When bulk Cd0.8Hg0.2Te (alloy, F-43m) is measured, the band gap is 1.05 eV (300 K, optical transmission). HSE06 predicts that ordered Cd₀.₈Hg₀.₂Te(100) surface in I-4m2, tetragonal (4.6 Å film) has a calculated smallest direct gap of 2.343 eV.
HSE06 predicts that AgScSeSrTe₂ in Cmcm, orthorhombic has a calculated smallest direct gap of 1.591 eV.
HISS predicts that Ag₂BeS₄Sn in I-4, tetragonal has a calculated smallest direct gap of 2.662 eV and a hole mass (harmonic mean over directions) of 0.734 m_e.
HSE06 gives the (010) surface of CsPdBr3 in C2/m (5.4 Å film) a calculated smallest direct gap of 3.079 eV.
mBEEF predicts that F₈MgY₂(010) surface in C2/m, monoclinic (10.5 Å film) has a calculated smallest direct gap of 6.857 eV.
HSE06 gives As₃Cd₄Na(11-20) surface in R-3m, rhombohedral (8.9 Å film) a calculated smallest direct gap of 0.564 eV.
In the lab, bulk N2OTaY (alloy, Pnma) shows a band gap of 2.1 eV (diffuse reflectance). HISS+SOC predicts that N₂OTaY(010) surface in Pmc2₁, orthorhombic (12.2 Å film) has a calculated smallest direct gap of 3.895 eV.
LDA gives Al₂Cs₂P₂S(010) surface in C2/m, monoclinic (4.0 Å film) a calculated smallest direct gap of 1.501 eV.
HSEsol gives a sheet of Pt₂Se₆Sn in P-31m, trigonal (2 layers) a calculated smallest direct gap of 1.936 eV.
PBEsol gives Al₂As₅BGa₂ in R3m, rhombohedral (remark: doubtful: the gap is so narrow that the bands may be crossed or inverted) a calculated smallest direct gap of 0.138 eV.
LDA gives CaPb₄S₅(010) surface in Immm, orthorhombic (8.8 Å film) a calculated smallest direct gap of 1.131 eV.
HISS predicts that β-B2O3 in Cmc21 has a calculated smallest direct gap of 11.99 eV.
AM05 gives KNbO₃(11-20) surface in R-3, rhombohedral (10.9 Å film) a calculated smallest direct gap of 3.907 eV.
HSEsol gives InLiMgO₃ in Imm2, orthorhombic a calculated smallest direct gap of 4.452 eV.
HSE12s gives the (11-20) surface of Sr2AgO2Br in R-3m (6.0 Å film) a calculated smallest direct gap of 3.267 eV.
GW (G₀W₀@r2SCAN) gives the (11-20) surface of LaTlSeTe in R3m (6.7 Å film) a calculated smallest direct gap of 2.879 eV.
r2SCAN predicts that the (010) surface of CsSnF3 in Pnma (9.0 Å film) has a calculated smallest direct gap of 4.346 eV.
HSE06 predicts that AlH₆LiRb₂(110) surface in Fm-3m, cubic (11.3 Å film) has a calculated smallest direct gap of 3.187 eV.
HSE06 gives Al₂Ge₂O₇(010) surface in P2₁/c, monoclinic (9.6 Å film) a calculated smallest direct gap of 4.824 eV.
MS2 predicts that FMoNaO₃(010) surface in P2₁/m, monoclinic (7.4 Å film) has a calculated smallest direct gap of 3.422 eV.
HSE06 predicts that Cl₆RbV(010) surface in C2/m, monoclinic (10.3 Å film) has a calculated smallest direct gap of 2.026 eV.
HSEsol gives CrN₂ in P-6m2, hexagonal a calculated smallest direct gap of 1.029 eV.
HSE06 gives GeO₄Ti in I-4m2, tetragonal a calculated smallest direct gap of 4.192 eV.
PBEsol predicts that AsMgPSn(010) surface in Cc, monoclinic (4.2 Å film) has a calculated smallest direct gap of 1.441 eV.
r2SCAN+D3(BJ) gives Bi₂S₂Te in R-3m, rhombohedral a calculated smallest direct gap of 1.493 eV.
HSE06 predicts that ordered PbS₀.₂Se₀.₈(100) surface in I4/m, tetragonal (9.6 Å film) has a calculated smallest direct gap of 1.536 eV.
HISS predicts that AgCl₃Mg(11-20) surface in R-3, rhombohedral (6.5 Å film) has a calculated smallest direct gap of 5.341 eV.
HISS predicts that AgCaS₃Y(100) surface in P2₁/m, monoclinic (7.3 Å film) has a calculated smallest direct gap of 1.988 eV.
HSEsol predicts that HfS2 in R-3m has a calculated smallest direct gap of 2.848 eV and a hole mass (harmonic mean over directions) of 0.360 m_e.
r2SCAN+D3(BJ) predicts that Pt₃S₅Se₅Ti₂ in Cm, monoclinic has a calculated smallest direct gap of 0.390 eV.
LDA predicts that a (0001) film of LaBr3 (about 11 Å thick, with I for the outermost Br) has a calculated smallest direct gap of 2.565 eV.
HSE06+D3 gives SSb₂Te₂ in Pm, monoclinic a calculated smallest direct gap of 0.596 eV and a hole mass (harmonic mean over directions) of 0.134 m_e.